compound & space group & system & theory & remark & total magnetic moment per atom [μB/atom] & measured \\
\hline
VTe$_2$ (vanadium telluride) & P6$_3$mc & at 0.5 GPa & r2SCAN+rVV10 & doubtful & 0.43 & - \\
CrP$_2$Se$_6$ & R3 & -1.5% biaxial strain in the (0001) plane & rev-vdW-DF2 & - & 0.22 & - \\
CuRuBr$_6$ (copper ruthenium bromide) & C2/m & - & rev-vdW-DF2 & - & 0.12 & - \\
intermetallic Pd$_2$Co$_3$In$_3$ & P$\bar{6}$2m & on the lattice of Pd2Au3In3 & MGGAC & - & 0.72 & - \\
Mn2PtPdNi2 & P4/mmm & at 4 GPa & r2SCAN & - & 1.66 & - \\
Y₃MnAl₃SiGe & P6̄ & FM spin arrangement & mBEEF & - & 0.25 & - \\
intermetallic RuIrCo & P3m1 & - & PBEsol & - & 0.50 & - \\
MnSe (manganese selenide) & P$\bar{3}$m1 & +2% biaxial strain in the (0001) plane & mTASK & - & 0.00 & - \\
Fe$_2$PdAlC (iron palladium aluminum carbide) & P4/mmm & - & HSE06 & - & 1.01 & - \\
UPd₂Si₂ & I4/mmm & - & optB88-vdW+SOC & - & 0.00 & - \\
intermetallic MnPt$_3$Pd & Imm2 & - & LDA & not the ground state & 0.74 & - \\
FeBi$_2$PbO$_6$ (iron bismuth lead oxide) & R3 & R3 order with 29% unlike pairs & optPBE-vdW & - & 0.41 & - \\
FeMnSe$_3$ (iron manganese selenide) & P2$_1$/m & - & AM05 & - & 0.81 & - \\
PtNi$_2$Si (platinum nickel silicide) & I$\bar{4}$m2 & on the lattice of PtNi2Ga & MS-PBEl & - & 0.00 & - \\
Gd2RuIn & P63cm & - & PBE+U & - & 3.63 & - \\
CeCo₂Ga₂ & I4/mmm & - & PBEsol & - & 0.00 & - \\
intermetallic Ti$_4$Mn$_3$Pd & P4/mmm & - & r2SCAN & doubtful & 0.16 & - \\
Cr$_2$MnSiSe$_6$ & R3 & +2% biaxial strain in the (0001) plane & r2SCAN & - & 1.10 & - \\
NiVO$_4$ (nickel vanadium oxide) & C2/m & +3% uniaxial strain along [010] & LDA & - & 0.08 & - \\
intermetallic CoCuAl & P3m1 & - & r2SCAN & - & 0.59 & - \\
CuF$_2$ (copper fluoride) & Cmce & - & rMGGAC & not the ground state & 0.33 & - \\
Co$_5$WSi$_4$ (cobalt tungsten silicide) & P4/mmm & - & r2SCAN+rVV10 & - & 0.42 & - \\
intermetallic Ni$_2$Co$_7$ & Immm & -1% biaxial strain in the (100) plane & r2SCAN & - & 1.58 & - \\
intermetallic MnCu$_4$In & F$\bar{4}$3m & spins up-up-down-down & PBEsol & - & 0.00 & - \\
intermetallic MnFe$_2$Sn & P4/mmm & - & optB86b-vdW & - & 0.25 & MnFe2Sn (P63/mmc): saturation moment per atom = 1.468 μB (polycrystal, 10 K) \\
intermetallic FeGa & Pm$\bar{3}$m & - & rev-vdW-DF2 & - & 0.32 & - \\
intermetallic Fe$_3$Al & I4/mmm & -2% biaxial strain in the (001) plane & r2SCAN & - & 1.76 & unstrained Fe3Al (Fm-3m): saturation moment per atom = 1.3 μB \\
rhombohedral NiMnLa$_2$O$_6$ & R$\bar{3}$ & - & HSE06 & - & 0.50 & NiMnLa2O6 (double perovskite, P21/c): saturation moment per atom = 0.496 μB (ceramic, low temperature) \\
intermetallic FeCo$_2$Ga$_4$ & I4/mmm & +2.4% biaxial strain in the (001) plane, other dimensions held & PBEsol & - & 0.00 & - \\
UPt & Cmcm & +3.6% biaxial strain in the (001) plane & WC & doubtful: a label or description may not fit the structure that was computed & 0.59 & unstrained UPt (CrB type, Cmcm): saturation moment per atom = 0.1 μB (approximate, magnetization) \\
Ba2CoB2O6 & R-3m & +1.2% biaxial strain in the (0001) plane & PBEsol & - & 0.27 & - \\
In$_2$VF$_6$ (indium vanadium fluoride) & C2/m & spins alternating (110) planes & BEEF-vdW & - & 0.00 & - \\